Calculations on Np3Ir3Ga8 in Imm2 with r2SCAN yield a ΔEf of -0.63 eV/atom.
Calculations on Cs3PtF in R-3c with r2SCAN yield a ΔEf of -1.19 eV/atom.
Calculations on Y3Co6Sn5 in Immm with PBE yield a ΔEf of -0.35 eV/atom.
With PBE, we obtain for KTiSe2 in R-3m a ΔEf of -1.19 eV/atom.
Calculations on Ag2HfSe3 in C2/m with r2SCAN+rVV10 yield a ΔEf of -0.75 eV/atom.
Calculations on La3Pt4In4 in Immm with PBE yield a ΔEf of -0.90 eV/atom.
With r2SCAN+U, we obtain for AgMnF3 in R3m a ΔEf of -2.13 eV/atom.
With r2SCAN+U+rVV10, we obtain for Ag2CoBr4 in I-42m a ΔEf of -0.48 eV/atom.
With r2SCAN, we obtain for NaPbAs in P63mc a ΔEf of -0.39 eV/atom.
With r2SCAN, we obtain for FeCoSi in Imm2 a ΔEf of -0.35 eV/atom.
With r2SCAN, we obtain for Hf2Mn3Si in P63/mmc a ΔEf of -0.41 eV/atom.
Calculations on RhSb3 (rhodium triantimonide) in Im-3 with PBE yield a ΔEf of -0.39 eV/atom. When RhSb3 (Im-3) is measured, the formation enthalpy is -135.2 kJ/mol (powder, high-temperature direct synthesis calorimetry).
Calculations on Pt3Si in Pm-3m with r2SCAN yield a ΔEf of -0.31 eV/atom. In experiments on Pt3Si (phase not stated), the formation enthalpy is -211 kJ/mol (298 K).
With PBE, we obtain for Sc3AlO6 in Cmc21 a ΔEf of -3.33 eV/atom.
With r2SCAN+U, we obtain for KCrV2O7 in P2/c a ΔEf of -2.39 eV/atom.
With r2SCAN+U, we obtain for Li3FeO4 in C2/c a ΔEf of -1.80 eV/atom.